Calculated properties

crystal	symmetry	case	functional	remark	result	experimental value
trigonal MgZnO₂	No. 156	biaxial ε_∥ = -3%, (101̄0) plane	PBE0@PBE	-	calculated minimum direct energy gap 5.105 eV	MgZnO2 (alloy, P63mc): band gap 4.5 eV (film)
monoclinic TaMoS₄	No. 6	-	r2SCAN+rVV10	-	calculated band gap 0.00 eV	-
rhombohedral Ge₃Si₇	No. 160	-	MACE-MPA-0 (machine-learned potential)	-	K_0 83 GPa	-
Pt3Fe2Ni5	P4/mmm	on the lattice of Mn3Fe2Ni5	PBE	-	near-Fermi-level density of states (DOS, window half-width ≈ 0.2 eV) 1.099 states/eV per atom; spin polarization ratio near the Fermi energy -26.52 %; largest atomic spin magnetic moment 2.810 μB	-
PbFCl-type BaFCl	-	in the BaFBr lattice	PBEsol	-	calculated minimum direct energy gap 5.338 eV	-
GeSb2Se2Te2	R3m	-	rVV10	doubtful: the gap is so narrow that the bands may be crossed or inverted	calculated band gap 0.08 eV	-
orthorhombic YSc₃InN₅	No. 63	-	revPBE	doubtful: it includes the strain energy of another functional's geometry	relative energy E_rel (reference: I4mm ordering) 2.977 meV atom⁻¹	-
hexagonal titanium aluminide	No. 187	(0001) plane strained biaxially by +3%, remaining dimensions unchanged	MEAM (force field)	-	E_strain 21.15 meV atom⁻¹; mean in-plane normal stress in the tension-positive convention 6.317 GPa	-